Calculated properties

A (010) slab of Cd₂HgSTe₂ in No. 44 (4.5 Å thick layer) was studied in DFT-LDA, where its ionization energy equals 5.39 eV.
Within GGA-PBE, a (100) slab of ordered In₀.₈Ga₀.₂Bi in No. 119 (7.2 Å thick layer) (remark: doubtful) is found to have a density of states within about 0.2 eV of the Fermi level of 0.142 states/eV per atom.
A neutral Zn vacancy in ZnMn2O4 in I41/amd (28-atom cell) was studied in r²SCAN0 (remark: not the ground state; doubtful: the step to a band edge, which was taken from another method's bands, may not hold here), where its calculated widest gap near the Fermi level equals 2.099 eV and its calculated gap between filled and empty levels equals 0.000 eV. Experimentally, ZnMn2O4 (spinel, I41/amd) has a band gap of 1.7 eV (p-type).
A (010) slab of alumotantite (AlO₄Ta) (5.6 Å thick layer) was studied in GGA-PBE, where its electron affinity equals 3.03 eV.
A 2D form of MoS₃Se₃W₂ was studied in DFT-LDA (remark: doubtful), where its ionization energy equals 5.60 eV.
marcasite-type RuSb2 in Pnnm was studied in HSEsol, where its calculated widest gap near the Fermi level equals 0.518 eV and its calculated gap between filled and empty levels equals 0.518 eV. In experiments on it, the band gap is 0.3 eV (powder, 300 K, thermal activation of conductivity).
Within HSE06 hybrid DFT, a neutral In-on-Sc antisite in ScInAl2N4 in R3m (32-atom cell) is found to have a calculated widest gap near the Fermi level of 2.995 eV and a calculated gap between filled and empty levels of 2.995 eV.
A (010) slab of GeO₄Ti in No. 65 (9.6 Å thick layer) was studied in PBE+U, where its ionization energy equals 7.28 eV.
zinc-blende SiGe in F-43m was studied in GGA-PBEsol, where its bulk modulus equals 81 GPa.
Within GGA-PBE, the (010) surface of TiMo3CN in Imm2 (6.4 Å film) is found to have a work function of 3.78 eV.
Within vdW-DF-cx, tetragonal BiBrO is found to have a volume of 20.5 Å³ per atom. In the lab, it shows a volume of 20.64 Å³/atom (diffraction).
Within PBE+D3(BJ), a neutral sulfur vacancy in S₂W in No. 194 (24-atom simulation cell, -1.5% equibiaxial strain parallel to (0001)) is found to have a mean outward shift of the defect site's first shell of neighbours of -0.044 Å and a largest shift of a host atom of 0.053 Å.